1. Hf₂TiSiO₈ (space group #119): TM theoretical band gap 3.83 eV
2. CsGaS₂ (space group #5): r²SCAN+D3(BJ)-ATM theoretical band gap 3.59 eV
3. Zn2Sn2P3Sb (space group C2): PBEsol theoretical band gap 0.27 eV
4. AgZnAsO₄ (space group #82): r²SCANh+SOC theoretical band gap 2.36 eV
5. ZnHfN₂ (space group #122): GLLB-SC theoretical band gap 4.12 eV
6. Ga₂Se₂Te (space group #109), +4.5% biaxial strain in (100), no Poisson relaxation: B1WC theoretical band gap 2.16 eV
7. MoRu2 (space group Cmcm): HSE06 theoretical band gap 0.00 eV
8. In₃PAs₂ (space group #156): HSE06 theoretical band gap 0.64 eV; vs lab value: In3PAs2 (alloy, F-43m): band gap = 0.7 eV (0 K, transmission edge and photoluminescence)
9. Sr2Sb2O7 (space group Imma), -1.6% biaxial strain in the (001) plane: RS-DDH theoretical band gap 4.49 eV; vs lab value: unstrained Sr2Sb2O7 (Imma): band gap = 3.86 eV
10. RuCuAl (space group #107): HSE06 theoretical band gap 0.00 eV
11. Re2SSeTe2 (space group P3m1): r²SCAN+SOC theoretical band gap 0.00 eV
12. Pb2Sn2S3Te (space group Cm): r²SCAN+rVV10 theoretical band gap 0.37 eV